* bismuth vanadium oxide (BiVO4) (space group P4/nbm), (100) slab, slab thickness = 11.2 Å: HSE06+D3(BJ) ionization energy 7.8 eV
* AuCd-type MoPt (001) surface, slab thickness = 14.7 Å: r²SCAN+rVV10 (remark: doubtful: it includes the strain energy of another functional's geometry) E_surf 2.7 J m⁻²
* Al4In2P3As3 (space group Cm): r²SCAN volumetric mass density 3.893 g cm⁻³, ⟨dNN⟩ 2.430 angstrom, lattice constant a 21.00 angstrom, length of lattice vector b 4.034 angstrom, unit-cell parameter c 6.994 angstrom, lattice parameter β (conventional cell) 109.4 °
* Ti2NbAl3 intermetallic (space group P-3m1), (10-10) slab, slab thickness = 15.6 Å: GGA-PBE average DOS within approximately ±0.2 eV of the Fermi level 0.781 states/eV per atom
* ordered Si2.5GeSn0.5C (space group R3m): SCAN (remark: doubtful: it includes the strain energy of another functional's geometry) E_form 0.5 eV/atom
* lead scandium tantalum oxide (Pb2ScTaO6) (space group Amm2), neutral tantalum on the lead site (TaPb), 30-atom simulation cell: r²SCAN (remark: doubtful: the moment doesn't fit the electron count, so bands are partly filled on this k-mesh) cell spin magnetic moment 0.777 μ_B, largest atomic spin magnetic moment 0.210 μ_B
* LaSH (space group P4/nmm): GGA-PBE E_form -1.6 eV/atom
* AlNbAs2Br2 (space group Pm), sheet, 2 layers: PBE+D3(BJ) (remark: doubtful) E_vac − E_CBM 5.2 eV
* calcium oxide (CaO) (space group I4/mmm), substitutional yttrium impurity at the calcium site (YCa), +3% (001) epitaxial strain, dopant fraction 1/16: GGA-PBEsol calculated widest gap in the density of states around EF 3.313 eV, calculated electronic gap between occupied and empty levels 0.000 eV [experiment: undoped CaO (Fm-3m): band gap 7.03 eV]
* Pt (space group Fm-3m), (001) surface, 7.9 Å film: LDA (remark: doubtful: it includes the strain energy of another functional's geometry) E_surf 2.4 J m⁻² [experiment: Pt (Fm-3m): mean surface energy 2.49 J/m² (by extrapolating the liquid's surface tension to 0 K)]
* PdSe2 (space group Pa-3), neutral Pd vacancy, 24-atom cell, Se-rich: GGA-PBE defect formation energy 0.0 eV
* B2 NiAl (110) surface (space group Pm-3m), slab thickness = 6.1 Å: GGA-PBEsol E_surf 1.8 J m⁻²
* Ni5Li4Ga (space group P4/m), (110) surface, 17.5 Å film: GGA-PBE workfunction 3.4 eV
* C1b MnPtSb (110) surface, slab thickness = 6.6 Å: GGA-PBE calculated energy band gap 0.0 eV
* HgZn2S2Se (space group Imm2), (100) surface, 7.9 Å film: PBE+D4 calculated minimum direct band gap 1.580 eV
* tantalum oxide (Ta2O5) (space group Cmmm), (010) slab, slab thickness = 6.6 Å: GGA-PBEsol ionization energy 5.7 eV